Simulation summary

Compound & Symmetry & System & Method & Remark & Result & observed \\
\hline
Sc$_{2}$HfZnN & No. 123 & - & PET-OMat-S (machine-learned potential) & - & second-order elastic constant C$_{44}$ 80.69 GPa; Hill-averaged Poisson ratio 0.206; speed of sound (longitudinal, polycrystalline) 5.873 km/s; transverse sound velocity v$_{t}$ of the polycrystalline aggregate 3.572 km/s; Debye temperature from elastic constants 457.4 K & - \\
BaLaAu$_{4}$ & No. 65 & - & vdW-DF3-opt2 & - & electronic density of states near the Fermi level (within about 0.4 eV) 0.578 states/eV per atom & - \\
Ti$_{3}$Ru$_{4}$Al & No. 166 & - & r2SCAN & - & computed band gap 0.00 eV & - \\
In$_{3}$Ga$_{2}$N$_{4}$As & No. 160 & - & HISS & - & computed band gap 0.00 eV & - \\
Ce$_{2}$N$_{2}$Se & No. 164 & - & HSE06 & - & lattice parameter a 3.900 Å; c-axis length 6.916 Å; ρ 7.058 g/cm^3; nearest-neighbor distance averaged over all atoms 2.405 Å; shortest N–neighbor distance in the first coordination shell 2.242 Å; largest N–ligand distance in the first coordination shell 2.315 Å & c = 7.048 Å (single crystal, single-crystal X-ray diffraction) \\
K4SiGeP4 & I222 & -1% uniaxial strain along [001] & PBEsol & - & E$_{strain}$ 0.355 meV atom⁻¹; σ$_{uniaxial}$ (tensile > 0) -0.423 GPa & - \\
Al$_{8}$P$_{7}$As & No. 160 & - & LDA & doubtful: it includes the strain energy of another functional's geometry & formation energy per atom -0.59 eV atom⁻¹ & - \\
YScZnIn & No. 216 & - & HSE06 & - & computed band gap 0.00 eV & - \\
monoclinic Cs₄H₄TeSSe₂ & Cm, #8 & - & HSE06 & doubtful: it relaxed to a cell whose proportions differ from the given one's by over 8% & volume 36.1 Å³/atom & - \\
YHf2TaO8 & I-4m2 & - & r2SCAN & - & volume 13.5 Å³/atom & - \\
LaCuZn$_{2}$ & No. 160 & - & vdW-DF-C09 & - & volume 19.1 Å³/atom & - \\
Pd$_{4}$Al$_{3}$ & No. 71 & - & HSE06 & - & electronic density of states near the Fermi level (within about 0.2 eV) 0.291 states/eV per atom & - \\
Au$_{2}$Al$_{2}$Se$_{3}$Te & No. 5 & - & WC & doubtful & hole effective mass (harmonic mean over directions) 0.381 m₀ & - \\
LaYSc$_{2}$Au$_{4}$Al$_{4}$ & No. 12 & - & PBEsol & - & electronic density of states near the Fermi level (within about 0.4 eV) 0.593 states/eV per atom; Hill-averaged shear modulus G$_{H}$ 52.07 GPa; modulus of elasticity (Hill average) 132.6 GPa; Hill-averaged Poisson ratio 0.274; speed of sound (longitudinal, polycrystalline) 4.475 km/s; transverse sound velocity v$_{t}$ of the polycrystalline aggregate 2.498 km/s & - \\
Sc$_{2}$ZnAl & No. 123 & ε$_{biax}$ = +1% in the (110) plane & PBEsol & - & volume 18.7 Å³/atom & - \\
Ba2Y2Li3Ag & I4mm & - & r2SCAN & - & electronic density of states near the Fermi level (within about 0.4 eV) 0.997 states/eV per atom; maximum zone-centre phonon frequency ω$_{max}$ of the modelled cell 288.1 cm-1; mixing enthalpy with respect to P4/mmm BaYAg$_{2}$ and P4/mmm BaYLi$_{2}$ -9.687 meV atom⁻¹ & - \\
LiZn$_{2}$GaS$_{4}$ & No. 121 & - & PBEsol & without LO-TO splitting & highest-frequency Γ mode without LO–TO splitting 403 cm-1 & - \\
LuTiGa & No. 129 & - & r2SCAN & - & ρ 7.938 g/cm^3; nearest-neighbor distance averaged over all atoms 2.816 Å; lattice parameter a 4.035 Å; c-axis length 7.517 Å; mean distance d$_{avg}$ of the 9 nearest atoms from the Ga site 2.871 Å & - \\
Ga$_{2}$Al$_{2}$BP$_{5}$ & No. 160 & - & r2SCAN & - & average electron effective mass 0.22 m₀ & - \\
Ta5Mo & C2/m & - & LDA & - & electronic density of states near the Fermi level (within about 0.2 eV) 1.081 states/eV per atom & - \\
In$_{2}$AlGaSe$_{4}$ & No. 1 & - & SevenNet-0 (machine-learned potential) & - & incompressibility 14 GPa & - \\
LiTiPdGa & No. 216 & - & r2SCAN & - & volume 14.2 Å³/atom & - \\
Ag$_{2}$PbSnS$_{2}$Se$_{2}$ & No. 5 & - & PBEsol & - & formation energy per atom -0.28 eV atom⁻¹ & - \\
Ta2MoSe4Te2 & P3m1 & -1.2% uniaxial strain along [11-20] & r2SCAN+rVV10 & - & volume 23.9 Å³/atom & - \\